According to SevenNet-0 (machine-learned potential), CuPt-ordered InGaSb2 has a volume of 33.3 Å³ per atom.

According to PBE+D3(BJ), Ga2SeS [P-6m2, hexagonal] has a formation energy of -0.64 eV per atom.

According to mBJ, Zn4SiS6 [Cc, monoclinic] has a calculated smallest direct gap of 3.115 eV.

At the r²SCAN level, MnFePtPd [Pmmm] (at 10 GPa) shows a magnetic moment of 0.00 μB per atom.

According to revPBE, Ti3AlB [Pm-3m, cubic] has a calculated band gap of 0.00 eV.

According to PBEsol, CuAu-type NaBi (remark: without LO-TO splitting) has a highest zone-center phonon of 161 cm⁻¹.

According to PBE, LaYAl2O6 [Imm2, orthorhombic] has a lattice constant a of 5.341 Å, a lattice constant b of 7.552 Å, a lattice constant c of 5.358 Å, a density of 5.805 g/cm³ and a mean distance to the nearest neighbour of 1.998 Å.

At the HSE06@PBE level, Sr2OCl2 [Cmmm, orthorhombic] shows a calculated band gap of 5.07 eV.

At the PBEsol level, Cr3S4-type tricobalt tetraselenide shows a formation energy of -0.33 eV per atom. Experiment gives Co0.75Se (alloy, γ) a formation enthalpy of -71.4 kJ/mol (873 K result recalculated to 298 K with estimated heat capacity, isopiestic vapour pressure).

At the PET-MAD-S 1.6 (machine-learned potential) level, Mg2Hg2Se3Te [Cm] (remark: without LO-TO splitting) shows a highest zone-center phonon of 287 cm⁻¹.

According to PBE, PbSnS2 [R-3m] has a density of 6.244 g/cm³, a mean distance to the nearest neighbour of 2.944 Å, a lattice constant a of 4.185 Å, a lattice constant c of 20.51 Å and a mean distance from the Sn site to its 6 nearest neighbours of 2.928 Å. In experiments on PbSnS2 (teallite, Pnma), the density is 6.36 g/cm³.

At the PBEsol level, cubic strontium titanate (-0.75% biaxial strain in the (111) plane) (remark: without LO-TO splitting) shows a highest zone-center phonon of 552 cm⁻¹. Experiment gives unstrained SrTiO3 (cubic perovskite, Pm-3m) a highest zone-centre phonon of 544 cm⁻¹ (single crystal, 300 K, infrared ellipsometry).

At the r²SCAN level, ZnAl [Fd-3m, cubic] (remark: doubtful) shows a volume of 15.8 Å³ per atom.

According to PBE, KRbAl2Ge2O8 [P3, trigonal] has a lattice constant a of 5.374 Å, a lattice constant c of 9.206 Å, a density of 3.258 g/cm³, a mean distance to the nearest neighbour of 1.952 Å, a shortest distance from Al to its first shell of neighbours of 1.756 Å and a longest distance from Al to its first shell of neighbours of 1.777 Å.

At the SevenNet-l3i5 (machine-learned potential) level, HfZrTa2O8 [P-4m2, tetragonal] shows a volume of 11.2 Å³ per atom.

According to HSE06@PBE, SiO2 [Cmcm] (+1% biaxial strain in the (100) plane) has a calculated band gap of 7.23 eV. In the lab, unstrained SiO2 (quartz, P3121) shows a band gap of 9.0 eV (approximate).